With DFT (PBE), we obtain for cubic disilver oxide (space group Pn-3m) (remark: without LO-TO splitting) a maximum zone-center phonon frequency (no LO-TO splitting) of 514 cm^-1. Experimentally, it has a highest zone-centre phonon of 540 cm⁻¹ (powder, 300 K, far-infrared absorption).
With PBEsol+D3(BJ), we obtain for ordered MgS₀.₅Se₀.₅ (space group R-3m) (under biaxial strain of +2.4% in the (11-20) plane, other dimensions fixed) (remark: without LO-TO splitting) a maximum zone-center phonon frequency (no LO-TO splitting) of 351 cm^-1.
Calculations on orthorhombic sodium metatantalate (space group Pnma) (at a pressure of 8 GPa) with DFT (PBEsol) (remark: without LO-TO splitting) yield a maximum zone-center phonon frequency (no LO-TO splitting) of 966 cm^-1.
Calculations on Mo₂Al₂CN₃ (space group P3m1) with MACE-MPA-0 (machine-learned potential) (remark: without LO-TO splitting) yield a maximum zone-center phonon frequency (no LO-TO splitting) of 614 cm^-1.
With DFT (PBEsol), we obtain for wurtzite ZnTe (space group P63mc) (+3% biaxial strain in the (0001) plane) (remark: without LO-TO splitting) a maximum zone-center phonon frequency (no LO-TO splitting) of 176 cm^-1. As measured, unstrained ZnTe (F-43m) has a highest zone-centre phonon of 176.8 cm⁻¹ (inelastic neutron scattering at room temperature).
Calculations on NaFeAs (space group P4/nmm) (+2% uniaxial strain along [001]) with WC (remark: doubtful; without LO-TO splitting) yield a maximum zone-center phonon frequency (no LO-TO splitting) of 306 cm^-1. In experiments on unstrained NaFeAs (P4/nmm), the highest zone-centre phonon is 281 cm⁻¹ (single crystal, polarised Raman scattering).
With DFT (PBEsol), we obtain for B₄P₂AsSb (space group Cm) (remark: without LO-TO splitting) a maximum zone-center phonon frequency (no LO-TO splitting) of 768 cm^-1.
Calculations on a 2D sheet of BAs (boron monoarsenide) with DFT (PBE) (remark: without LO-TO splitting) yield a maximum zone-center phonon frequency (no LO-TO splitting) of 815 cm^-1.
With PET-MAD-S 1.6 (machine-learned potential), we obtain for CuAu-I ordered InGaAs2 (space group P-4m2) (remark: without LO-TO splitting) a maximum zone-center phonon frequency (no LO-TO splitting) of 240 cm^-1.
With DFT (r2SCAN), we obtain for AgIn (space group P-6m2) (remark: without LO-TO splitting) a maximum zone-center phonon frequency (no LO-TO splitting) of 150 cm^-1.
With DFT (PBE), we obtain for GaYN₂ (space group P-6m2) (remark: without LO-TO splitting) a maximum zone-center phonon frequency (no LO-TO splitting) of 584 cm^-1.
With DFT (PBEsol), we obtain for VRu (space group Pm-3m) (using the VFe cell parameters) (remark: without LO-TO splitting) a maximum zone-center phonon frequency (no LO-TO splitting) of 203 cm^-1.